Calculated properties

We ran HSE06@PBE on hexagonal AlBNP [P-6m2] (+1% biaxial strain in the (0001) plane) and found that its calculated smallest direct gap is 0.812 eV. When rhombohedral ordered GeS0.5Se0.5 [R-3m] is calculated with rev-vdW-DF2, the shear modulus (Hill average) is 45.27 GPa, the Young's modulus (Hill average) is 108.5 GPa, the elastic constant C11 is 116.6 GPa, the elastic constant C12 is 24.71 GPa, the elastic constant C13 is 38.81 GPa and the elastic constant C33 is 101.7 GPa. When tetragonal Al4AuMn [I422] (-0.75% uniaxial strain along [001]) is calculated with GGA-PBE, the mean transverse strain is 0.249 %. When monoclinic InCu2ScO4 [C2/m] is calculated with GGA-PBEsol, the mean distance from the In site to its 6 nearest neighbours is 2.181 Å. We ran PET-OMAD-S (machine-learned potential) on GaScN2 [P3m1] and found that its formation energy is -1.11 eV/atom. We ran EAM (force field) on tetragonal Al2CuCo [P4/mmm] and found that its elastic constant C11 is 135.5 GPa, its elastic constant C12 is 12.25 GPa, its elastic constant C13 is 79.68 GPa, its elastic constant C33 is 100.6 GPa and its elastic constant C44 is 62.53 GPa. When rhombohedral Bi2Te3 [R-3m] (-0.5% biaxial strain in the (0001) plane) is calculated with GFN1-xTB (tight binding), the energy relative to the unstrained cell is 0.194 meV/atom and the mean in-plane stress, positive in tension is -0.209 GPa. When zinc-blende Si0.5Ge0.5 is calculated with RPBE, the shear modulus (Hill average) is 54.19 GPa, the Young's modulus (Hill average) is 129.2 GPa, the elastic constant C11 is 125.0 GPa, the elastic constant C12 is 42.40 GPa and the elastic constant C44 is 64.98 GPa. When orthorhombic MgSiAs2 [Pna21] is calculated with GGA-PBEsol, the hole mass (harmonic mean over directions) is 0.279 m_e. When an isolated sheet of CrVBr6 (on the lattice of VCrCl6) is calculated with GGA-PBEsol, the calculated band gap is 0.00 eV. When monoclinic Ni3PdSi4 [Pm] (+2% biaxial strain in the (001) plane) is calculated with DFT-LDA, the density of states within about 0.2 eV of the Fermi level is 0.258 states/eV per atom, the energy relative to the unstrained cell is 8.150 meV/atom and the mean in-plane stress, positive in tension is 5.332 GPa. We ran PBE+D3(BJ) on trigonal ordered NbSSe0.5Te0.5 [P3m1] and found that its density is 6.081 g/cm³, its mean distance to the nearest neighbour is 2.563 Å, its lattice constant a is 3.396 Å, its lattice constant c is 12.48 Å and its mean distance from the Nb site to its 6 nearest neighbours is 2.583 Å. When monoclinic MgGeSi2O7 [C2] (on the lattice of MgSnSi2O7) is calculated with HSE06@PBE, the calculated smallest direct gap is 4.405 eV. We ran DFT-LDA on tetragonal Cr2ZnO4 [I41/amd] (+1.5% biaxial strain in the (001) plane) and found that its magnetic moment is 0.00 μB/atom. When cubic Co2CuO4 [Fd-3m] is calculated with DFT-LDA (remark: doubtful), the density of states within about 0.4 eV of the Fermi level is 0.688 states/eV per atom. When tetragonal Au3IrTi4 [P4/mmm] is calculated with SCAN, the density of states within about 0.2 eV of the Fermi level is 1.273 states/eV per atom. We ran r²SCAN on tetragonal Ru3Pt2 [I4/mmm] (on the lattice of Pt2Ni3) and found that its density of states within about 0.2 eV of the Fermi level is 0.997 states/eV per atom. When hexagonal WS2 [P63/mmc] (-1% uniaxial strain along [11-20]) is calculated with PET-OMAD-S+D3(BJ) (machine-learned potential), the lowest optical phonon at the zone centre (negative if imaginary) is 33.63 cm⁻¹. We ran GGA-PBE on monoclinic Cu3CdO4 [Pm] and found that its volume is 12.5 Å³/atom. When monoclinic GaIn2Sb2As [Cm] is calculated with GGA-PBE, the volume is 31.9 Å³/atom. We ran PET-OMat-S (machine-learned potential) on orthorhombic Ni8FeMn7 [Fmmm] (-1% uniaxial strain along [100]) (remark: doubtful: it relaxed to a cell whose proportions differ from the given one's by over 8%) and found that its volume is 12.3 Å³/atom. Experiment gives InF3 (R-3c) a volume of 15.19 Å³/atom (diffraction). When rhombohedral InF3 [R-3c] is calculated with r²SCAN, the volume is 14.6 Å³/atom. In the lab, ZnS (P63mc) shows a volume of 19.81 Å³/atom (diffraction). We ran r²SCAN on hexagonal ZnS [P63/mmc] and found that its volume is 16.4 Å³/atom. When FeCo2Mn [P4mm] is calculated with GGA-PBE (remark: doubtful), the calculated band gap is 0.00 eV.